Calculated properties

At the HSE06 hybrid DFT level, Rb2NaLiTe2 (space group P-4m2) shows a theoretical lowest direct band-gap energy E_dir of 3.062 eV.
According to HSE06 hybrid DFT, GaAl2NP2 (space group Imm2) (at 1.5 GPa) has a theoretical lowest direct band-gap energy E_dir of 1.419 eV.
At the DD-r2SCANH level, GePtO4 (space group I41md) shows a theoretical lowest direct band-gap energy E_dir of 3.057 eV.
At the r2SCANh level, LiNbO3-type ZnGeO3 (space group R3c) shows a theoretical lowest direct band-gap energy E_dir of 3.474 eV.
At the HSE06+D3(BJ) level, In3GaTe2SeS (space group Cm) shows a theoretical lowest direct band-gap energy E_dir of 1.136 eV.
According to r2SCAN+D3(BJ), SrBiAsO6 (space group P312) (-1.2% biaxial strain in the (0001) plane) has a theoretical lowest direct band-gap energy E_dir of 2.578 eV.
At the HSE06 hybrid DFT level, Mg2ZrGeN4 (space group Pmn21) shows a theoretical lowest direct band-gap energy E_dir of 4.210 eV.
At the r2SCANh level, Cs4BaSr3Bi4 (space group I-42m) shows a theoretical lowest direct band-gap energy E_dir of 1.508 eV.
At the DSH level, β-NbNO shows a theoretical lowest direct band-gap energy E_dir of 3.056 eV. Experiment gives NbNO (P21/c) an optical gap of 2.1 eV (at an unstated temperature, on a film).
At the B1WC level, Ga3AlN2P2 (space group Cm) (+1.5% uniaxial strain along [010], other dimensions held) shows a theoretical lowest direct band-gap energy E_dir of 1.018 eV.
At the HSE06 hybrid DFT level, Rb2Li2TeSe (space group Imma) (-1% uniaxial strain along [001]) shows a theoretical lowest direct band-gap energy E_dir of 3.143 eV, an E(ε) − E(0) of 0.211 meV per atom and a stress along the uniaxial loading direction (positive for tension) of -0.231 GPa.
At the DSH level, CsRbSbF5 (space group Amm2) (+0.8% biaxial strain in the (100) plane) shows a theoretical lowest direct band-gap energy E_dir of 8.631 eV.
At the rev-vdW-DF2 level, In2SnTeO8 (space group Cmmm) (at 2 GPa) shows a theoretical lowest direct band-gap energy E_dir of 0.490 eV.
According to DD-r2SCANH, GaAl4N5 (space group I4/m) (+0.5% uniaxial strain along [001]) has a theoretical lowest direct band-gap energy E_dir of 5.883 eV.
According to r2SCAN50, SiGe3 (space group R3m) (-3% biaxial strain in the (0001) plane) has a theoretical lowest direct band-gap energy E_dir of 3.917 eV, an E(ε) − E(0) of 29.45 meV per atom and an avg. in-plane stress (+ = tension) of -7.695 GPa.
At the LC-ωPBE level, RbK2ReO4 (space group I-4) (-0.8% biaxial strain in the (001) plane) shows a theoretical lowest direct band-gap energy E_dir of 9.257 eV, an E(ε) − E(0) of 0.557 meV per atom and an avg. in-plane stress (+ = tension) of -0.585 GPa.
According to SCAN+rVV10, Ba3Ga4O9 (space group R-3m) has a theoretical lowest direct band-gap energy E_dir of 2.733 eV.
According to B3PW91, AgAlSe2 (space group P-4m2) has a theoretical lowest direct band-gap energy E_dir of 2.003 eV. In experiments on AgAlSe2 (I-42d), the band gap is 2.55 eV.
According to DD-r2SCANH, Mg3CdTe4 (space group P-43m) (-1% uniaxial strain along [111]) has a theoretical lowest direct band-gap energy E_dir of 3.154 eV. When Mg3CdTe4 (alloy, F-43m) is measured, the band gap is 2.8 eV (film).
At the HSE06 hybrid DFT level, Mg2Zn5STe6 (space group R3m) (on the lattice of Cd2Zn5STe6) shows a theoretical lowest direct band-gap energy E_dir of 1.676 eV.
At the PBE0 level, wurtzite InSb (space group P63mc) (+0.75% uniaxial strain along [0001]) shows a theoretical lowest direct band-gap energy E_dir of 0.913 eV, an E(ε) − E(0) of 0.028 meV per atom and a stress along the uniaxial loading direction (positive for tension) of 0.629 GPa. Measurements on unstrained InSb (ZnS type, F-43m) find a band gap of 0.17 eV (298 K).
According to SCAN+rVV10, Ag2CuAsS4 (space group I-42m) has a theoretical lowest direct band-gap energy E_dir of 0.180 eV.
According to PBE0, CdSbO2Cl (space group P21/m) has a theoretical lowest direct band-gap energy E_dir of 4.307 eV.
According to HSE06 hybrid DFT, InScSeTe2 (space group R-3m) has a theoretical lowest direct band-gap energy E_dir of 1.406 eV.